First-principles data

With PBEsol, we obtain for Rb<sub>2</sub>AuCl (R-3m, rhombohedral) a stiffness matrix element C13 of 11.32 GPa, a stiffness matrix element C33 of 20.48 GPa, a stiffness matrix element C44 of 10.81 GPa, a Poisson's ratio ν<sub>H</sub> in the Hill approximation of 0.296, a longitudinal sound speed in the polycrystalline material of 2.232 km/s and a transverse elastic wave velocity in the polycrystal of 1.202 km/s.
With PBEsol, we obtain for CuHfSn (P6<sub>3</sub>mc, hexagonal) (fixed CuTiSn cell) a resistivity ρ at 300 K of 30.8 micro-ohm cm.
Calculations on Hf<sub>2</sub>Pt<sub>2</sub>GaSb (I-42d, tetragonal) with r2SCAN+D3(BJ) yield a computed bandgap energy of 1.13 eV.
Calculations on Zr<sub>2</sub>Pt<sub>2</sub>GaSb (I-42d, tetragonal) (under an applied pressure of 2 GPa) with HSE06 (remark: without LO-TO splitting) yield a top zone-centre optical mode of 245 cm^-1.
Calculations on TiTaPdAl3 (Amm2) with r²SCAN yield a heat of formation of -0.50 eV per atom.
Calculations on ZnAg<sub>3</sub>Zr<sub>4</sub>Bi<sub>4</sub> (I4mm, tetragonal) (fixed Mg<sub>3</sub>ZnZr<sub>4</sub>Bi<sub>4</sub> cell) with BEEF-vdW yield a computed bandgap energy of 0.00 eV.
Calculations on LaRu<sub>2</sub>SiAs (I4mm, tetragonal) (-1% equibiaxial strain in (001)) with HISS yield a volume of 17.6 A^3/atom.
With HSE06, we obtain for In<sub>3</sub>S (R-3m, rhombohedral) a DOS within ~0.2 eV of E<sub>F</sub> of 0.276 states/eV per atom and a mean Fermi velocity ⟨v<sub>F</sub>⟩ of 9.972 10⁵ m/s.
With r2SCAN+SOC, we obtain for chalcopyrite ZnGeSb<sub>2</sub> (I-42d, tetragonal) (remark: doubtful: it includes the strain energy of another functional's geometry) a heat of formation of -0.05 eV per atom.
Calculations on CdZn<sub>3</sub>Se<sub>3</sub>Te (Pmm2, orthorhombic) (+2.4% [010] uniaxial strain, lateral dimensions fixed) with r²SCAN (remark: without LO-TO splitting) yield a top zone-centre optical mode of 214 cm^-1.
Calculations on Li2HgSiS2Se2 (C2) with PBEsol yield a heat of formation of -0.80 eV per atom.
With SCAN+rVV10, we obtain for LaInSiSn (Pmmm, orthorhombic) (remark: doubtful: it includes the strain energy of another functional's geometry) a heat of formation of -0.45 eV per atom.
With r²SCAN, we obtain for Zn4SSe2Te (Amm2) a heat of formation of -0.77 eV per atom.
Calculations on CoPt<sub>3</sub>O<sub>6</sub> (Cmmm, orthorhombic) (under an applied pressure of 4 GPa) with SevenNet-0 (machine-learned potential) (remark: not the ground state) yield a volume of 11.4 A^3/atom.
With PBEsol, we obtain for SrScF5 (P-1) (remark: without LO-TO splitting) a top zone-centre optical mode of 502 cm^-1.
Calculations on ordered Si<sub>1.5</sub>Ge<sub>1.5</sub>N<sub>4</sub> (R-3m, rhombohedral) with r2SCAN+rVV10 yield a volume of 9.0 A^3/atom.
With revPBE0, we obtain for KBiS2 (P-3m1) a photon energy at which the absorption coefficient reaches 10 μm⁻¹ of 3.581 eV, a reflectance (589 nm) of 21.98 %, a real part of the complex refractive index at 589 nm of 2.765, an extinction coefficient at 589 nm of 0.000, a real part of the complex refractive index at 193 nm of 1.202 and an extinction coefficient at 193 nm of 3.365.
Calculations on Mo4W3Al (Pmmm) with HSE06 yield a heat of formation of 0.00 eV per atom.
Calculations on barium orthoplumbate (Pbam, orthorhombic) with HSE06 yield a volume of 17.7 A^3/atom. In experiments on Ba2PbO4 (I4/mmm), the volume is 17.44 Å³/atom (diffraction).
Calculations on tetragonal SrCuO<sub>2</sub> (+0.75% axial strain in the [100] direction) with mBEEF yield a volume of 13.6 A^3/atom.
With PET-OMAD-S (machine-learned potential), we obtain for HfTa2NbC4 (Pmm2) a VRH shear modulus G of 156.9 GPa, a Young's modulus (Voigt–Reuss–Hill average) of 396.6 GPa, a Poisson's ratio ν<sub>H</sub> in the Hill approximation of 0.264, a longitudinal sound speed in the polycrystalline material of 6.234 km/s, a transverse elastic wave velocity in the polycrystal of 3.532 km/s and a Debye temperature (elastic) of 522.0 K.
Calculations on LaScPt<sub>2</sub>Ga<sub>2</sub> (P-3m1, trigonal) with r2SCAN+rVV10 yield a computed bandgap energy of 0.00 eV.
Calculations on CuAl<sub>4</sub> (I4/mmm, tetragonal) with LDA yield a volume of 14.5 A^3/atom.
Calculations on RaGa2Br6 (R3) with rVV10 yield a hole eff. mass (directional harmonic avg.) of 2.525 m₀, a VRH shear modulus G of 3.19 GPa, a Young's modulus (Voigt–Reuss–Hill average) of 8.72 GPa, a stiffness matrix element C11 of 16.01 GPa and a stiffness matrix element C12 of 9.09 GPa.